Computed values

Formula & Space group & Case & Method & Remark & Result & measured \\
\hline
Hf2Sn2TeS3Se4 & - & isolated sheet, +2% equibiaxial in-plane strain & PBE & - & conduction-band effective mass 0.72 m0 & - \\
InAl3N4 & #156 & uniaxially strained by -2.4% along [0001] & PBEsol & - & average lateral strain 0.625 % & - \\
ZrSi5N8 & Pm & - & PBEsol & - & harmonic average of the effective mass of holes over crystal directions 1.209 m0 & - \\
Na2Zn2O3 & P43212 & - & GLLB-SC & - & calculated bandgap energy 3.53 eV & - \\
AgAl & #194 & - & EAM (force field) & doubtful: it relaxed to a cell whose proportions differ from the given one's by over 8% & atomic volume 16.8 Å^3/atom & AgAl (R-3m): volume = 17.18 Å³/atom (diffraction) \\
YScAl2N4 & #10 & -1% equibiaxial strain in (001) & r2SCAN & - & calculated bandgap energy 0.98 eV & - \\
SnSiO4 & #65 & +1.2% equibiaxial strain in (010) & MACE-MPA-0 (machine-learned potential) & - & atomic volume 10.4 Å^3/atom & - \\
FeMoSi2 & #4 & -1% equibiaxial strain in (001) & MACE-MPA-0 (machine-learned potential) & - & atomic volume 12.9 Å^3/atom & - \\
zircon (ZrSiO4) & - & - & PW91 & - & atomic volume 11.2 Å^3/atom & volume = 10.95 Å³/atom (diffraction) \\
Pb2HfSnO6 & I4mm & - & MACE-MPA-0 (machine-learned potential) & - & atomic volume 14.4 Å^3/atom & - \\
La2ScFeO6 & #123 & - & SevenNet-l3i5 (machine-learned potential) & - & lowest zone-centre optic mode frequency (negative when imaginary) -120.0 cm^-1 & - \\
CoCu & Pmmn & on the lattice of PtCu & PBEsol & - & net magnetic moment μ 0.85 μB/atom & - \\
TiSiO4 (titanium orthosilicate) & #82 & - & PBE & doubtful & harmonic average of the effective mass of holes over crystal directions 1.681 m0 & - \\
BaAgAs & #194 & -3% equibiaxial strain in (10-10) & r2SCAN & - & strain-induced change in total energy 17.57 meV atom⁻¹; mean in-plane normal stress in the tension-positive convention -3.440 GPa & - \\
Cd4SSeTe2 & #6 & +2.4% biaxial (001) strain at constant perpendicular cell length & PBEsol & - & mean nearest-neighbour (NN) spacing 2.667 Å; min. Cd–1NN distance 2.565 Å; maximum distance from Cd to its first-shell neighbors 2.875 Å & - \\
cubic spinel nickel rhodite & - & - & LDA & not the ground state & density of states N(E) averaged over approximately EF ± 0.4 eV 0.771 states/eV per atom; maximum spin magnetic moment on a single atom 1.198 Bohr magnetons & - \\
TaNbCo4 & #216 & spins antiparallel between neighbouring (001) planes & LDA & - & net magnetic moment μ 0.00 μB/atom & - \\
Li2TaNbO6 & #146 & +0.8% equibiaxial strain in (0001) & LDA & doubtful & conduction-band effective mass 1.14 m0 & - \\
HfGeTi2O8 & Pmm2 & +1.5% shear strain between [010] and [001] & PBE+D3(BJ) & - & calculated bandgap energy 2.31 eV & - \\
InLiSe & P4/mmm & - & WC & doubtful: it includes the strain energy of another functional's geometry & formation energy per atom -0.49 eV per atom & - \\
Sr2HfTiO6 & P4/mmm & - & RPBE & - & formation energy per atom -3.26 eV per atom & - \\
Cu2NiAg & #216 & 10 GPa & PBEsol & - & density of states N(E) averaged over approximately EF ± 0.2 eV 0.418 states/eV per atom; average band velocity magnitude at EF 6.250 10⁵ m/s & - \\
HfZrCrN3 & #156 & uniaxially strained by -0.75% along [1-100] & PET-OMat-S (machine-learned potential) & - & atomic volume 10.8 Å^3/atom & - \\
HfWO5 & #6 & - & PET-MAD-S 1.6 (machine-learned potential) & without LO-TO splitting & highest Γ-point phonon frequency 916 cm^-1 & - \\